DFT results

r2SCAN meta-GGA run on orthorhombic GeN₂Zn, +0.75% uniaxial strain along [100] finished: volume = 11 Å³ per atom; vs experimental value: unstrained GeN2Zn (Pna21): volume = 11.40 Å³/atom (diffraction)
Stillinger-Weber (force field) run on HgZn2Te3 (Cm), Cm order finished: shear modulus (Hill average) = 19.03 GPa, Young's modulus (Hill average) = 50.83 GPa, highest zone-centre vibration of the computed cell = 270.4 cm⁻¹, energy relative to the Cc order = 2.511 meV/atom, Poisson's ratio (Hill average) = 0.336, longitudinal speed of sound in a polycrystal = 3.418 km/s